DFT-PBEsol run on rhombohedral gallium indium oxide GaInO3 [R32] finished: volume = 11.2 Å³/atom; vs observed: GaInO3 (P63/mmc): volume 11.42 Å³/atom (diffraction)
DFT-HSE06 run on rhombohedral ordered RuGe0.75Si0.25 [R3], biaxially strained by +2% in the (11-20) plane (remark: doubtful: the step to a band edge, which was taken from another method's bands, may not hold here) finished: computed smallest direct gap = 0.597 eV
DFT-PBEsol run on orthorhombic CuCo2O2S2 [Imma], uniaxial [001] strain of -0.5% finished: longest distance from Cu to its first shell of neighbours = 2.232 Å, mean transverse strain = 0.203 %
DFT-PBE run on trigonal indium titanium arsenide InTiAs2 [P3m1] finished: computed band gap = 0.00 eV
DFT-PBEsol run on orthorhombic intermetallic PtNi5 [Cmmm], spin polarization neglected finished: volume = 11.3 Å³/atom
SevenNet-0 (machine-learned potential) run on FeB-type hafnium monosilicide [Pnma], uniaxial [100] strain of +1% finished: volume = 17.3 Å³/atom; vs observed: unstrained HfSi (Pnma): volume 16.97 Å³/atom (diffraction)
DFT (LDA) run on monoclinic ordered CoGe0.25Si0.75 [P2_1], uniaxial [001] strain of +1.5% finished: density of states within about 0.4 eV of the Fermi level = 0.376 states/eV per atom
GFN1-xTB (tight binding) run on r-boron nitride [R3m] finished: bulk modulus = 126 GPa; vs observed: bulk modulus 33.4 GPa (rhombohedral, energy-dispersive XRD)
DFT-PBE run on monoclinic ZrGeSi4N8 [Pm] finished: volume = 12.0 Å³/atom
EAM (force field) run on L10 FeNi [P4/mmm], -3% uniaxial strain along [110], other dimensions held finished: lowest optical phonon at the zone centre (negative if imaginary) = 374.5 cm⁻¹
PBE+D3(BJ) run on AgCuAs2S2 [Pmn21], -1% uniaxial strain along [100] finished: density of states within about 0.4 eV of the Fermi level = 0.080 states/eV per atom
DFT (LDA) run on V2SeS [Imm2] finished: volume = 13.8 Å³/atom
DFT-PBEsol run on hexagonal dilithium peroxide [P6_3/mmc], biaxially strained by -1.5% in the (0001) plane finished: lattice constant a = 3.079 Å, lattice constant c = 7.578 Å, density = 2.449 g/cm³, mean distance to the nearest neighbour = 1.776 Å, shortest distance from O to its first shell of neighbours = 1.531 Å, longest distance from O to its first shell of neighbours = 1.531 Å; vs observed: unstrained LiO (hexagonal, P63/mmc): density 2.36 g/cm³; unstrained LiO (P63/mmc): a = 3.164, c = 7.724 Å (diffraction)
DFT-PBE run on nickel (Ni) finished: density of states within about 0.2 eV of the Fermi level = 1.660 states/eV per atom, mean Fermi velocity = 2.868 10⁵ m/s, spin polarisation near the Fermi level = -79.17 %, largest spin moment on one atom = 0.722 μB; vs observed: ordered moment 0.62 μB (for Ni, neutron scattering)
DFT-PBE run on tetragonal BAlAs2 [P-4m2] finished: density = 4.202 g/cm³, mean distance to the nearest neighbour = 2.237 Å, lattice constant a = 3.684 Å, lattice constant c = 5.463 Å, mean distance from the As site to its 4 nearest neighbours = 2.299 Å
MACE-MPA-0 (machine-learned potential) run on MgCuO2 [P3m1] finished: lowest optical phonon at the zone centre (negative if imaginary) = 33.69 cm⁻¹
PET-OMat-S (machine-learned potential) run on trigonal intermetallic Co5CuSn6 [P-3m1] finished: formation energy = -0.03 eV/atom
DFT-r2SCAN run on Ge4P2BrCl, 2D form, +3% in-plane uniaxial strain perpendicular to the shortest lattice vector (remark: doubtful) finished: electron affinity = 4.22 eV
DFT-PBE run on LiIrGa2 [Fm-3m] (remark: without LO-TO splitting) finished: highest zone-center phonon frequency = 369 cm-1
rev-vdW-DF2 run on tetragonal tungsten triselenide (WSe3) [P4/nmm] finished: elastic constant C11 = 70.21 GPa, elastic constant C12 = 44.95 GPa, elastic constant C13 = 7.32 GPa, elastic constant C33 = 17.35 GPa, elastic constant C44 = -0.46 GPa
PET-OMat-S (machine-learned potential) run on orthorhombic hafnium cobalt nickel silicide Hf2CoNi3Si4 [C222] finished: bulk modulus = 177 GPa
DFT-PBEsol run on hexagonal intermetallic Mo3Mn3Pt2 [P-6m2], uniaxial [1-100] strain of +0.8% finished: volume = 13.6 Å³/atom
DFT-r2SCAN run on hexagonal tungsten hafnium silicide WHfSi2 [P-6m2], in the unit cell of WTiSi2 finished: density of states within about 0.2 eV of the Fermi level = 0.367 states/eV per atom, mean Fermi velocity = 5.272 10⁵ m/s
DFT-PBEsol run on cubic intermetallic Co4Mn3Al [Im-3m] finished: formation energy = -0.16 eV/atom